Calculations on C1 Cr1 N2 Nb2 (space group Immm) ((001)-plane biaxial strain: +3.6%) with PET-OMat-S (machine-learned potential) yield a mean atomic volume of 11 Å³ per atom.
With MACE-MPA-0 (machine-learned potential), we obtain for ordered Sn₀.₅Ge₀.₂₅Si₀.₂₅O₂ (space group I4̄) a mean atomic volume of 10 Å³ per atom.
With rev-vdW-DF2, we obtain for B7 N8 Sc1 (space group Cmm2) a calculated minimum direct band gap of 2.280 eV.
With PET-OMAD-S (machine-learned potential), we obtain for Al3 B1 Ga2 Sb6 (space group P3m1) a bulk modulus B0 of 54 GPa.
When unstrained SiO2 (P42/mnm) is measured, the optical gap is 8.75 eV (single crystal, 290 K, optical absorption threshold). Calculations on silica (space group Ima2) (under biaxial strain of +2.25% in the (100) plane, other dimensions fixed) with HSE06@PBE yield a calculated minimum direct band gap of 7.380 eV.
With PBE+D3, we obtain for Ge1 O6 Si2 (space group C222) ([100] axis strained by +2.4%, remaining dimensions unchanged) a calculated band gap Eg of 4.2 eV.
With HSE06@PBE, we obtain for Lu1 Na1 O2 (space group I4₁/amd) ((001)-plane biaxial strain: +2.25%) a calculated minimum direct band gap of 5.700 eV.
Calculations on Ga1 Li3 Pb1 Te4 (space group P4̄3m) with PBEsol (remark: without LO-TO splitting) yield a highest Γ-point phonon frequency of 326 cm⁻¹.
Calculations on cesium hexafluorotitanate (space group P3̄m1) (+2.4% axial strain in the [11̄00] direction) with LDA yield a strain energy Es of 1.242 meV/atom and a uniaxial stress (tension positive) of 1.022 GPa.
Calculations on ordered Hf₀.₂₅Zr₀.₅Ti₀.₂₅O₂ (space group C222) ((001)-plane biaxial strain: +1.2%) with PW91 yield a strain energy Es of 2.144 meV/atom and a ⟨σ∥⟩ (tension positive) of 2.122 GPa.
In experiments on unstrained AlN (hexagonal, P63mc), the band gap is 6.3 eV. Calculations on AlN (space group Fm-3m) (-3% biaxial strain in the (110) plane) with PBE yield a calculated band gap Eg of 4.0 eV.
Calculations on divanadium nitride (space group P3̄m1) with WC yield an electronic DOS in a window of about ±0.2 eV centered on the Fermi energy of 0.574 states/eV per atom and a Fermi velocity averaged over the Fermi surface of 3.934 10⁵ m/s.
Calculations on Te8 Ti1 W1 (space group P422) ((001)-plane biaxial strain: -1.2%) with r2SCANh yield a calculated band gap Eg of 0.0 eV.
Calculations on LiSbSeTe (space group P3m1) with PBE0 yield a calculated band gap Eg of 1.9 eV.
Calculations on ordered HgS₀.₅Se₀.₅ (space group P3m1) ((0001)-plane biaxial strain: -3.6%) with PBE (remark: without LO-TO splitting) yield a highest Γ-point phonon frequency of 242 cm⁻¹.
With PBEsol, we obtain for Al2 La1 O6 Sc1 (space group Imm2) an a-axis length of 5.291 Å, a lattice parameter b of 7.399 Å, a cell length c of 5.216 Å, a mass density of 5.429 g/cc, a mean nearest-neighbour distance of 1.958 Å and a d_min(Sc–first shell) of 2.140 Å.